Calculated properties

When monoclinic ordered Sc₀.₅In₀.₅N (space group C2/m) is calculated with LDA, the volume per atom is 11.6 Å^3/atom.
We ran MACE-MPA-0 (machine-learned potential) on monoclinic In₂GaAl₄PAs₆ (space group Cm) and found that its volume per atom is 24.6 Å^3/atom.
Experimentally, CdO (Fm-3m) has a volume of 12.95 Å³/atom (diffraction). We ran MACE-MPA-0 (machine-learned potential) on zinc-blende CdO and found that its volume per atom is 17.1 Å^3/atom.
In experiments on CsCl (Fm-3m), the volume is 43.24 Å³/atom (diffraction). When rock-salt CsCl (space group Fm-3m) is calculated with MACE-MPA-0 (machine-learned potential), the volume per atom is 43.7 Å^3/atom.
We ran PBE on tetragonal ordered Sn₀.₂₅Si₀.₁₂₅Ge₀.₆₂₅ (space group P-42m) and found that its volume per atom is 26.3 Å^3/atom.
When rhombohedral V₆BiSb₃ (space group R3m) is calculated with r2SCAN, the volume per atom is 18.0 Å^3/atom.
When orthorhombic HfSn₃Si₂Ge₂O₁₆ (space group Pmm2) is calculated with MACE-MPA-0 (machine-learned potential), the volume per atom is 10.7 Å^3/atom.
When YHo3N4 (space group Pm-3m) is calculated with PBEsol, the volume per atom is 14.0 Å^3/atom.